First-principles data

* triclinic C2H8ClNOGe (space group #2): HSE06+D3 lattice constant a 5.849 Å, lattice constant b 6.551 Å, lattice constant c 8.979 Å, density 1.764 g/cm³, mean distance to the nearest neighbour 1.312 Å, shortest distance from H to its first shell of neighbours 1.089 Å
* CaGe2O5 (space group P-1): HSE06 hybrid DFT lattice constant a 5.457 Å, lattice constant b 5.521 Å, lattice constant c 6.902 Å, density 4.817 g/cm³, mean distance to the nearest neighbour 1.834 Å, longest distance from Ge to its first shell of neighbours 1.952 Å; vs lab value: c = 6.862 Å (powder X-ray diffraction, on the paper's own axes); CaGe2O5 (phase not stated): density = 4.86 g/cm³
* orthorhombic CoFeCrYC (space group #47), -3% equibiaxial strain in (001): GGA-PBEsol lattice constant a 3.771 Å, lattice constant b 3.775 Å, lattice constant c 4.034 Å, density 7.741 g/cm³, mean distance to the nearest neighbour 2.069 Å, shortest distance from C to its first shell of neighbours 1.885 Å
* KAg2SbCl6 (space group R3): GGA-PBEsol lattice constant a 7.015 Å, lattice constant c 20.51 Å, density 3.358 g/cm³, mean distance to the nearest neighbour 2.577 Å
* hexagonal intermetallic Sr3PtIn3Sn2 (space group #189), under uniaxial strain of +0.5% in the [0001] direction: r2SCAN meta-GGA lattice constant a 7.808 Å, lattice constant c 4.754 Å, density 6.880 g/cm³, mean distance to the nearest neighbour 3.060 Å, shortest distance from Pt to its first shell of neighbours 2.976 Å, longest distance from Pt to its first shell of neighbours 3.154 Å
* tetragonal manganese gold nitride Mn3AuN (space group #115), +1.5% equibiaxial strain in (110): r2SCAN meta-GGA lattice constant a 4.082 Å, lattice constant c 4.025 Å, density 9.307 g/cm³, mean distance to the nearest neighbour 2.187 Å, shortest distance from Au to its first shell of neighbours 2.827 Å, longest distance from Au to its first shell of neighbours 2.924 Å
* trigonal strontium lead telluride SrPb2Te3 (space group #164): HSE06 hybrid DFT lattice constant a 4.653 Å, lattice constant c 11.43 Å, density 6.857 g/cm³, mean distance to the nearest neighbour 3.283 Å
* LiRuBi2O6 (space group R3): GGA-PBEsol (remark: not the ground state) lattice constant a 5.572 Å, lattice constant c 13.75 Å, density 8.382 g/cm³, mean distance to the nearest neighbour 2.039 Å
* hexagonal SrKCO3F (space group #187), -3% equibiaxial strain in (0001): GGA-PBEsol lattice constant a 5.081 Å, lattice constant c 4.750 Å, density 3.218 g/cm³, mean distance to the nearest neighbour 1.830 Å, shortest distance from F to its first shell of neighbours 2.375 Å, longest distance from F to its first shell of neighbours 2.375 Å; vs lab value: unstrained SrKCO3F (P-6m2): a = 5.26, c = 4.696 Å (293 K, diffraction)
* epsilon1-copper germanide (space group #59), -1% equibiaxial strain in (001): r2SCAN meta-GGA lattice constant a 4.137 Å, lattice constant b 5.184 Å, lattice constant c 4.584 Å, density 8.893 g/cm³, mean distance to the nearest neighbour 2.554 Å, shortest distance from Cu to its first shell of neighbours 2.546 Å; vs lab value: Cu3Ge (Pmmn): a = 4.2 Å (on the paper's own axes)
* orthorhombic intermetallic Ti5CrMn6 (space group #71), under uniaxial strain of -1.5% in the [010] direction: r2SCAN meta-GGA lattice constant a 4.168 Å, lattice constant b 5.782 Å, lattice constant c 12.45 Å, density 6.872 g/cm³, mean distance to the nearest neighbour 2.489 Å, shortest distance from Ti to its first shell of neighbours 2.491 Å
* monoclinic C26H12F2N2O4 (space group #14), at 2 gigapascals: HSE06+D3 (remark: doubtful: two programs disagree under rVV10) lattice constant a 15.17 Å, change in volume -11.30 %; vs lab value: C26H12F2N2O4 (P21/c): a = 16.538, b = 8.393, c = 7.205 Å (single crystal, 295 K, single-crystal X-ray diffraction, on the paper's own axes)
* orthorhombic silicon monotelluride (SiTe) (space group #36), optimized starting from the Cmc2_1 phase: r2SCAN+rVV10 lattice constant a 3.842 Å, lattice constant b 14.71 Å, lattice constant c 4.066 Å, density 4.500 g/cm³, mean distance to the nearest neighbour 2.453 Å, shortest distance from Si to another atom 2.368 Å
* α-hexalithium uranate: GGA-PBEsol lattice constant a 8.351 Å, lattice constant c 7.359 Å, density 4.210 g/cm³, mean distance to the nearest neighbour 1.952 Å; vs lab value: a = 8.381, c = 7.383 Å (single crystal, X-ray diffraction)
* cubic tungsten silicide WSi (space group #198), under uniaxial strain of +3% in the [111] direction: r2SCAN meta-GGA lattice constant a 4.888 Å, density 12.06 g/cm³, mean distance to the nearest neighbour 2.444 Å, shortest distance from Si to its first shell of neighbours 2.429 Å, longest distance from Si to its first shell of neighbours 3.087 Å, mean transverse strain -0.732 %
* hexagonal intermetallic Mg2CoSn (space group #194), -0.5% equibiaxial strain in (0001): r2SCAN meta-GGA lattice constant a 4.368 Å, lattice constant c 8.666 Å, density 5.247 g/cm³, mean distance to the nearest neighbour 2.677 Å, shortest distance from Mg to its first shell of neighbours 2.832 Å, longest distance from Mg to its first shell of neighbours 3.002 Å
* trigonal Zr3HfS4Se4 (space group #156): r2SCAN+D3(BJ) lattice constant a 7.431 Å, lattice constant c 6.017 Å, density 5.173 g/cm³, mean distance to the nearest neighbour 2.588 Å
* rhombohedral lithium niobium oxide Li7NbO6 (space group #146): r2SCAN meta-GGA lattice constant a 5.510 Å, lattice constant c 14.56 Å, density 3.091 g/cm³, mean distance to the nearest neighbour 1.912 Å
* orthorhombic intermetallic Au6InSn (space group #69): r2SCAN meta-GGA lattice constant a 7.375 Å, lattice constant b 7.380 Å, lattice constant c 11.31 Å, density 15.28 g/cm³, mean distance to the nearest neighbour 2.801 Å
* kyanite (Al2SiO5), under uniaxial strain of -2.4% in the [100] direction: r2SCAN meta-GGA lattice constant a 5.434 Å, lattice constant b 7.134 Å, lattice constant c 7.901 Å, density 3.728 g/cm³, mean distance to the nearest neighbour 1.716 Å, shortest distance from O to its first shell of neighbours 1.618 Å; vs lab value: Al2SiO5 (P-1): a = 7.126, b = 7.852, c = 5.572 Å (single crystal, single-crystal X-ray diffraction, on the paper's own axes); unstrained Al2SiO5 (kyanite, P-1): density = 3.675 g/cm³ (X-ray density)
* trigonal intermetallic Co2AgCuAl6 (space group #156), at 6 gigapascals: r2SCAN meta-GGA lattice constant a 4.019 Å, lattice constant c 10.01 Å, density 5.351 g/cm³, mean distance to the nearest neighbour 2.369 Å, shortest distance from Co to its first shell of neighbours 2.306 Å, longest distance from Co to its first shell of neighbours 2.750 Å
* trigonal intermetallic Ni2AuIn2 (space group #156), at 8 gigapascals: r2SCAN meta-GGA lattice constant a 4.218 Å, lattice constant c 5.169 Å, density 11.34 g/cm³, mean distance to the nearest neighbour 2.537 Å, shortest distance from In to its first shell of neighbours 2.478 Å, longest distance from In to its first shell of neighbours 2.802 Å
* GaB3N2P2, sheet: HSE06 hybrid DFT lattice constant a 3.056 Å, lattice constant b 5.247 Å, mean distance to the nearest neighbour 1.614 Å, height between the outermost atoms 3.383 Å, shortest distance from N to its first shell of neighbours 1.376 Å, longest distance from N to its first shell of neighbours 1.422 Å
* hexagonal indium bismuthide (InBi) (space group #187): r2SCAN meta-GGA (remark: doubtful: the cell may not be fully relaxed) lattice constant a 3.396 Å, mean distance to the nearest neighbour 3.396 Å, shortest distance from In to its first shell of neighbours 3.396 Å, longest distance from In to its first shell of neighbours 3.568 Å
* rhombohedral Ge2S3H2 (space group #148), -1.5% equibiaxial strain in (0001): HSE06+D3 lattice constant a 9.701 Å, lattice constant c 22.02 Å, density 2.703 g/cm³, mean distance to the nearest neighbour 1.819 Å, shortest distance from H to its first shell of neighbours 1.519 Å, longest distance from H to its first shell of neighbours 1.525 Å
* orthorhombic thallium gallium aluminum antimonide Tl3GaAlSb5 (space group #44), +0.8% equibiaxial strain in (010): r2SCAN meta-GGA lattice constant a 4.601 Å, lattice constant b 4.539 Å, lattice constant c 32.79 Å, density 6.396 g/cm³, mean distance to the nearest neighbour 2.778 Å, shortest distance from Ga to its first shell of neighbours 2.710 Å
* Pb3Cd2S5 (space group R-3m): HSE06 hybrid DFT lattice constant a 4.072 Å, lattice constant c 49.89 Å, density 7.000 g/cm³, mean distance to the nearest neighbour 2.844 Å
* orthorhombic barium strontium oxide Ba3SrO4 (space group #65): HSE06 hybrid DFT lattice constant a 7.702 Å, lattice constant b 10.88 Å, lattice constant c 3.846 Å, density 5.807 g/cm³, mean distance to the nearest neighbour 2.693 Å
* stannite HgCu2GeS4, -1% equibiaxial strain in (110): HSE06 hybrid DFT lattice constant a 5.512 Å, lattice constant c 10.49 Å, density 5.506 g/cm³, mean distance to the nearest neighbour 2.294 Å, shortest distance from Hg to its first shell of neighbours 2.548 Å, longest distance from Hg to its first shell of neighbours 2.558 Å; vs lab value: unstrained HgCu2GeS4 (I-42m): a = 5.48, c = 10.532 Å (powder X-ray diffraction); unstrained HgCu2GeS4 (low-temperature tetragonal, I-42m): density = 5.5339 g/cm³ (calculated from X-ray cell)
* Sb2SO5 (space group Cm), at 5 GPa: HSE06 hybrid DFT lattice constant a 6.272 Å, lattice constant b 5.748 Å, lattice constant c 6.440 Å, density 5.398 g/cm³, mean distance to the nearest neighbour 1.753 Å, mean distance from the Sb site to its first shell of neighbours 2.356 Å
* AgAl2S4 (space group P-42m), +1.5% biaxial strain in the (001) plane: r2SCAN meta-GGA lattice constant a 5.131 Å, lattice constant c 5.944 Å, density 3.078 g/cm³, mean distance to the nearest neighbour 2.305 Å, shortest distance from Ag to its first shell of neighbours 2.509 Å, longest distance from Ag to its first shell of neighbours 2.509 Å
* cubic intermetallic HfMnRhCo (space group #216): r2SCAN meta-GGA lattice constant a 6.194 Å, density 11.05 g/cm³, mean distance to the nearest neighbour 2.682 Å